First-principles data

We ran PBEsol on FeLi$_2$S$_3$ in #8 and found that its net moment is 0.00 μB/atom.
When GaB$_2$N$_2$Sb in #8 is calculated with PBE+D4, the calculated band gap is 0.32 eV.
We ran HSE06@PBE on rhombohedral AlLaO$_3$ ((11$\bar{2}$0) biaxial strain, ε$_∥$ = +3%, ε$_⊥$ = 0) and found that its calculated band gap is 5.39 eV. In the lab, unstrained AlLaO3 (R-3c) shows a band gap of 5.6 eV (single crystal, optical measurement).
We ran revPBE+SOC on a freestanding sheet of GeS (+1.5% uniaxial strain along the shortest lattice vector) and found that its calculated band gap is 1.78 eV.
When ordered PtCoGe$_{0.5}$Si$_{1.5}$ in #6 is calculated with PBE, the volume is 13.9 Å³/atom.
We ran PBEsol on IrO2 in P42/mnm (-2.25% biaxial strain in the (001) plane) and found that its strain normal to the (001) plane is 1.466 %.
We ran MACE-MPA-0 (machine-learned potential) on ZrHf$_3$CN$_3$ in #107 (remark: without LO-TO splitting) and found that its top optical phonon is 580 cm-1.
When SbB$_3$N$_4$ in #187 is calculated with r2SCAN (remark: doubtful: it includes the strain energy of another functional's geometry), the energy of formation is 1.10 eV/atom.